DFT results

Formula; Symmetry; Case; Functional; Remark; Result; experiment
monoclinic TiCrP8; C2, No. 5; -; PBEsol+DMFT; -; "largest persistent d-electron local moment in the paramagnet 0.686 μ_B; max. instantaneous d moment 2.004 μ_B; QP mass enhancement 1.503"; -
wurtzite ZnO; -; (10-10) in-plane biaxial strain of +1.2%; PBEsol+D3(BJ); -; calculated minimum direct band gap 0.610 eV; unstrained ZnO (wurtzite, P63mc): band gap 3.37 eV
orthorhombic CuZn4O5; Immm, No. 71; -; AM05; -; calculated energy gap 0.0 eV; -
Sn4Hg2S3Te3; Pm; at 1 GPa; r²SCAN+rVV10; -; conduction-band effective mass 0.17 m_0; -
CuCdAlSe3; Cm; -; SOGGA11-X; -; calculated energy gap 3.3 eV; -
Zr2PtNiSi4; Cmc21; Cmc21 order with 100% unlike pairs; LDA; -; density of states N(E) averaged over approximately E_F ± 0.4 eV 0.519 states/eV per atom; -
Mg4RhPd2Ag; R-3m; on the lattice of Mg4RhNi2Ag; optB88-vdW; -; calculated energy gap 0.0 eV; -
TiW2AlC2; P63/mmc; -1.5% biaxial strain in the (0001) plane; r²SCAN; -; strain perpendicular to the (0001) plane 1.069 %; -
orthorhombic ordered Sn0.5Ge0.5Pb3; Pmm2, No. 25; at 1 GPa; r²SCAN; -; density of states N(E) averaged over approximately E_F ± 0.2 eV 0.239 states/eV per atom; -
tetragonal Ti4RuPd; P4/mmm, No. 123; -; MACE-MPA-0 (machine-learned potential); -; lowest Γ-point phonon frequency excluding acoustic modes (imaginary reported as negative) 91.68 cm^-1; -
Mn3N2; I4/mmm; -1% biaxial strain in the (001) plane; r²SCAN; not the ground state; "density of states N(E) averaged over approximately E_F ± 0.2 eV 0.602 states/eV per atom; spin polarisation in the vicinity of the Fermi level 8.37 %; maximum site-projected spin moment 3.124 μ_B"; unstrained Mn3N2 (I4/mmm): ordered moment 3.4 μB (for Mn, 11 K, neutron powder diffraction)
trigonal Hf2Ni12Si7; P-3, No. 147; -; GGA-PBEsol; -; volume 12 Å^3/atom; -
trigonal PbBPO5; P3_121, No. 152; at 3 GPa; HSE06; -; volumetric strain -2.849 %; -
triclinic C6H5ClN2; P-1, No. 2; at 2 GPa; PET-OMat-S+D3(BJ) (machine-learned potential); -; volume 10 Å^3/atom; C6H5ClN2 (P-1) at ambient pressure: volume 12.61 Å³/atom (123 K, diffraction)
Ba2NiWO6; Fm-3m; -; GGA-PBEsol; -; bulk modulus K 148 GPa; -
tetragonal Tl2Ag2SeS; I-4m2, No. 119; -; r²SCAN; -; conduction-band effective mass 0.19 m_0; -
triclinic C26H26S2; P-1, No. 2; -; SevenNet-0+D3(BJ) (machine-learned potential); doubtful: it relaxed to a cell whose proportions differ from the given one's by over 8%; lowest Γ-point phonon frequency excluding acoustic modes (imaginary reported as negative) 43.41 cm^-1; -
NiAs-type ScTe; P6_3/mmc, No. 194; [11-20] axis strained by -2.4%, remaining dimensions unchanged; MS1; -; calculated energy gap 0.0 eV; -
trigonal Sb4S3Se2Te; P3m1, No. 156; [1-100] axis strained uniaxially by +1.5%; BEEF-vdW; -; "strain energy 0.952 meV atom⁻¹; σ (uniaxial, tension positive) 0.590 GPa"; -
cubic UV2; Fd-3m, No. 227; -; PBEsol+SOC; -; density of states N(E) averaged over approximately E_F ± 0.2 eV 1.893 states/eV per atom; -
monoclinic ordered Ta0.25Nb0.75N; Cm, No. 8; -; r²SCAN; -; volume 11 Å^3/atom; -
tetragonal UWN4; P4/mmm, No. 123; (001) in-plane biaxial strain of +0.5%; SG4; -; volume 11 Å^3/atom; -
cubic Ca2AlNbO6; Fm-3m, No. 225; -; GGA-PBEsol; -; ε_s 259; Ca2AlNbO6 (P21/c): static permittivity 27 (ceramic, at 7.02 GHz)
monoclinic Lu2W2C3; C2/m, No. 12; -; SevenNet-l3i5 (machine-learned potential); -; E_form -0.4 eV/atom; -